HSE06+D3 run on C3H5NS2 (P-1), at 6 gigapascals finished: cell volume per atom = 8.9 Å³/atom [experiment: C3H5NS2 (P-1) at ambient pressure: volume = 11.34 Å³/atom (120 K, diffraction)]
PET-OMAD-S (machine-learned potential) run on tantalum tin oxide (Ta2SnO6) (C2/c) finished: cell volume per atom = 12.9 Å³/atom [experiment: Ta2SnO6 (Cc): volume = 12.85 Å³/atom (diffraction)]
DD-RSH-CAM run on Be2F3I (Cm), uniaxial strain ∥ [010]: +1.5%, transverse dimensions constant finished: calculated minimum vertical band gap = 8.488 eV
HSE run on LiGa6Al (P4/mmm), at 10 GPa finished: density of states within about 0.2 eV of the Fermi energy = 0.344 states/eV per atom
vdW-DF2 run on VBr2I (Ama2), spins parallel finished: maximum site-projected spin moment = 1.921 μB
GGA-PBEsol run on In6AlP3As4 (R3m), at 2 gigapascals finished: cell volume per atom = 20.5 Å³/atom
r²SCAN run on VMnFeMg (F-43m) (remark: doubtful) finished: cell volume per atom = 14.9 Å³/atom
OFR2 run on hexagonal close-packed ruthenium, uniaxial strain ε = -1.5% along [11-20] finished: density of states within about 0.2 eV of the Fermi energy = 0.801 states/eV per atom, Fermi-surface average of vF = 6.555 10⁵ m/s, strain energy = 5.554 meV per atom, uniaxial stress (tension positive) = -8.509 GPa